## BaCu2Se2 [I41/amd]
DFT (LDA) results
volume per atom: 25.9 A^3/atom
experimental value: BaCu2Se2 (Pnma): volume 21.75 Å³/atom (diffraction)

## thortveitite-type In₂Si₂O₇, uniaxial [010] strain of -2.4%
optB86b-vdW results
volume per atom: 12.1 A^3/atom
experimental value: unstrained In2Si2O7 (C2/m): volume 11.89 Å³/atom (300 K, diffraction)

## K₂AuBr₃Cl [Amm2, no. 38]
DFT-PBEsol results
volume per atom: 32.0 A^3/atom

## CoAu2CuSn2 [Immm]
DFT-r2SCAN results
remark: not the ground state; doubtful
volume per atom: 17.8 A^3/atom

## BiInO3 [Cm]
DFT-HSE06 results
volume per atom: 16.4 A^3/atom
experimental value: BiInO3 (Pna21): volume 13.99 Å³/atom (diffraction)

## TaO [R-3m, no. 166], at a pressure of 4 GPa
DFT-HSE06 results
volume per atom: 10.7 A^3/atom
experimental value: TaO (Fm-3m) at ambient pressure: volume 10.81 Å³/atom (diffraction)

## AgCuIn₂Se₄ [I-42m, no. 121]
DFT-r2SCAN results
volume per atom: 26.2 A^3/atom

## Sc₂RuGa [P4/mmm, no. 123], at a pressure of 1.5 GPa
DFT-r2SCAN results
volume per atom: 17.3 A^3/atom

## LiCuInAlTe3S [P1]
DFT-PBEsol results
volume per atom: 26.7 A^3/atom

## Ti₂MnB₂ [Cmmm, no. 65]
DFT-HSE06 results
volume per atom: 10.3 A^3/atom

## Mg3Zn2Se2Te3 [R3m]
DFT-PBEsol results
volume per atom: 28.4 A^3/atom

## ordered NbSe₀.₅S₁.₅ [P-3m1, no. 164]
r2SCAN+D3(BJ) results
volume per atom: 20.0 A^3/atom

## Ta₂Mo₃ [R-3m, no. 166]
MS1 results
volume per atom: 16.3 A^3/atom

## ordered Ta₀.₂₅Nb₀.₇₅B [Cm, no. 8]
DFT-HSE06 results
volume per atom: 11.2 A^3/atom

## Al₆P₂AsSb₃ [P3m1, no. 156], +3% equibiaxial strain in (11-20)
DFT-PBEsol results
volume per atom: 26.1 A^3/atom

## W₂AgRh [Pmm2, no. 25]
DFT-HSE06 results
volume per atom: 15.2 A^3/atom